First-principles data

Br6CaTh (space group Pmma) was studied in HSEsol+SOC, where its calculated smallest direct gap equals 3.074 eV.

a (110)-oriented Ba3Bi4Sc2 surface (space group C2/m) (13.8 Å film) was studied in HSE06, where its calculated smallest direct gap equals 0.980 eV.

Within HISS, a (010)-oriented GaO4Ta surface (space group Pnc2) (11.6 Å film) is found to have a calculated smallest direct gap of 5.679 eV.

Within PBEsol, As4Ba3Si2 (space group C2/c) is found to have a calculated smallest direct gap of 0.703 eV.

A sheet of AsSe2 (space group C2/m) (1 layer) was studied in HISS+SOC, where its calculated smallest direct gap equals 2.380 eV.

Within HISS, BeZnGe2As4 (space group I-42m) is found to have a calculated smallest direct gap of 1.044 eV and a hole mass (harmonic mean over directions) of 0.166 m_e.

Within r2SCAN, a (010)-oriented GaPRb surface (space group C2/m) (5.9 Å film) is found to have a calculated smallest direct gap of 0.694 eV.

a (11-20)-oriented CdHg2S4Zn surface (space group P3m1) (8.1 Å film) was studied in r2SCAN+rVV10, where its calculated smallest direct gap equals 1.629 eV.

Within HSE06, Cd3MgTe5Zn (space group R3m) is found to have a calculated smallest direct gap of 1.715 eV.

Br5InNa4 (space group I4/m) was studied in HISS+SOC, where its calculated smallest direct gap equals 3.495 eV.

a (10-10)-oriented Na3As-type Na3P surface (4.3 Å film) was studied in PBEsol (remark: doubtful: the gap is so narrow that the bands may be crossed or inverted), where its calculated smallest direct gap equals 0.070 eV.

a (010)-oriented Pb4Se2SnTe3 surface (space group Cm) (8.9 Å film) was studied in PBEsol, where its calculated smallest direct gap equals 0.794 eV.

The (100) surface of InAlS2 (space group C2) (15.0 Å film) was studied in PBEsol, where its calculated smallest direct gap equals 1.271 eV.

Within HSE06, the (010) surface plane of pucherite (BiO4V) (17.8 Å film) is found to have a calculated smallest direct gap of 3.981 eV.

a (100)-oriented As2Ga2InSb surface (space group Imm2) (8.4 Å film) was studied in MS2, where its calculated smallest direct gap equals 1.098 eV.

Within r2SCAN, a (100)-oriented As2CaHgSr surface (space group Cmc21) (8.7 Å film) is found to have a calculated smallest direct gap of 0.872 eV.

Within HSE06, the (11-20) surface of CdIn4P4Se (space group R3m) (4.2 Å film) is found to have a calculated smallest direct gap of 2.507 eV.

a (11-20)-oriented FGeSr surface (space group R-3m) (8.1 Å film) was studied in PBEsol, where its calculated smallest direct gap equals 0.430 eV.

a (010)-oriented Te2Zr surface (space group C2/m) (3.9 Å film) was studied in r2SCAN, where its calculated smallest direct gap equals 0.714 eV.

Within sX-LDA, BiInPd2Ti2 (space group I-42d) is found to have a calculated smallest direct gap of 0.205 eV.

Within HSE06, a (100)-oriented AgLuTe2 surface (space group P-421m) (13.7 Å film) is found to have a calculated smallest direct gap of 1.565 eV.

ClI2InPb (space group Cmcm) was studied in r2SCAN+rVV10, where its calculated smallest direct gap equals 2.452 eV.

The (11-20) surface of SrRhO6I (space group P312) (5.2 Å film) was studied in HSE06, where its calculated smallest direct gap equals 2.564 eV.

Within HISS+SOC, the (001) surface of AlSb (space group P42/mnm) (10.9 Å film) is found to have a calculated smallest direct gap of 1.840 eV. In the lab, bulk AlSb (F-43m) shows a smallest direct gap of 2.22 eV.